According to DFT (r2SCAN), GeSi6C [P3m1] (+1.5% biaxial strain in the (0001) plane, other dimensions held) has a N(E) within ~0.2 eV of EF of 0.055 states/eV per atom, an E(ε) − E(0) of 5.986 meV/atom and an average in-plane stress (tensile positive) of 3.463 GPa. At the DFT (r2SCAN) level, Ga2Ru3Mn [P-3m1] (same cell size and shape as MnNi3Ga2) shows a net magnetic moment μ of 0.40 μB/atom. According to hybrid DFT (HSE06), ordered Sn0.125Si0.375Ge0.5 [P3m1] has a lowest Γ-point phonon frequency excluding acoustic modes (imaginary reported as negative) of 49.65 cm-1. At the hybrid DFT (HSE06) level, BeHgCd2S4 [R3m] shows a lowest Γ-point phonon frequency excluding acoustic modes (imaginary reported as negative) of 26.70 cm-1. At the DFT (LDA) level, PoCl [C2/m] ((001)-plane biaxial strain: +1.5%) (remark: doubtful: it relaxed to a cell whose proportions differ from the given one's by over 8%) shows an E(ε) − E(0) of 2.819 meV/atom and an average in-plane stress (tensile positive) of 0.992 GPa. At the DFT (r2SCAN) level, SnMoS4 [I-4] shows a mass density of 3.271 g/cm^3, a nearest-neighbor distance averaged over all atoms of 2.279 Å, an a-axis length of 5.658 Å, a lattice constant c of 10.88 Å and a mean distance between the molybdenum site and the 4 closest atoms of 2.209 Å. According to hybrid DFT (HSE06), ditungsten nitride [P63/mmc] (biaxially strained by +4.5% in the (10-10) plane, cell otherwise fixed) has a calculated electronic band gap of 0.00 eV. According to mBEEF, ordered CuIn0.5Al0.5S2 [I-42m] has an orientationally averaged effective hole mass (harmonic average) of 0.630 m_e. At the DFT (LDA) level, Ti2TaSb [P4/mmm] shows a formation energy per atom of -0.38 eV per atom. Experimentally, CsAu (Pm-3m) has an optical gap of 2.6 eV (optical absorption). According to hybrid DFT (HSE06), cesium auride [P-6m2] has a calculated electronic band gap of 2.59 eV. At the hybrid DFT (HSE06) level, AgScTe2 [P-421m] (remark: without LO-TO splitting) shows a highest phonon wavenumber at q = 0 (without LO–TO splitting) of 204 cm-1. At the DFT (PBEsol) level, ordered CdS0.2Se0.8 [I-4] shows an orientationally averaged effective hole mass (harmonic average) of 0.159 m_e and a maximum zone-centre vibrational frequency of the computational cell of 264.5 cm-1. According to WC, AgCu3 [P-6m2] has a Debye temperature ΘD from the average sound velocity of 309.9 K. At the DFT (r2SCAN) level, CsCl-type cobalt aluminide shows a V/N of 11.3 Å³/atom. According to mBEEF, Al2InLuO6 [P-3m1] has a V/N of 11.1 Å³/atom. According to DFT (PBEsol), Th2P2Se [P-3m1] has a lowest Γ-point phonon frequency excluding acoustic modes (imaginary reported as negative) of 74.84 cm-1. At the hybrid DFT (HSE06) level, Pd2AuGaSn [P3m1] shows a calculated electronic band gap of 0.00 eV. At the DFT (PBEsol) level, Pt2Y2Te [P-6m2] (same cell size and shape as Y2Ni2Te) shows a calculated electronic band gap of 0.00 eV. At the PET-OMat-S (machine-learned potential) level, In7NAs6 [R3m] (remark: without LO-TO splitting) shows a highest phonon wavenumber at q = 0 (without LO–TO splitting) of 473 cm-1. At the hybrid DFT (HSE06) level, Cu4ZrCd [F-43m] shows a N(E) within ~0.2 eV of EF of 0.139 states/eV per atom, a Voigt–Reuss–Hill shear modulus of 62.05 GPa, an E_VRH of 159.7 GPa, an elastic tensor component C11 of 191.6 GPa, an elastic tensor component C12 of 91.23 GPa and an elastic tensor component C44 of 71.51 GPa. According to AM05, BaPt2Al2 [I4/mmm] has a N(E) within ~0.2 eV of EF of 0.480 states/eV per atom. Experiment gives unstrained CdO (Fm-3m) a band gap of 0.8 eV. At the WC level, CdO [Fm-3m] (+0.8% biaxial strain in the (001) plane) shows a calculated electronic band gap of 0.00 eV. According to DFT (PBEsol), SrCaSF2 [I4mm] (1 + 1 superlattice) has a maximum zone-centre vibrational frequency of the computational cell of 355.8 cm-1. According to DFT (r2SCAN), Bi2Cs2O5 [P1] ([100] axis strained uniaxially by -1.5%) (remark: doubtful: this method may have relaxed the cell to another structure than the given one; without LO-TO splitting) has a highest phonon wavenumber at q = 0 (without LO–TO splitting) of 611 cm-1.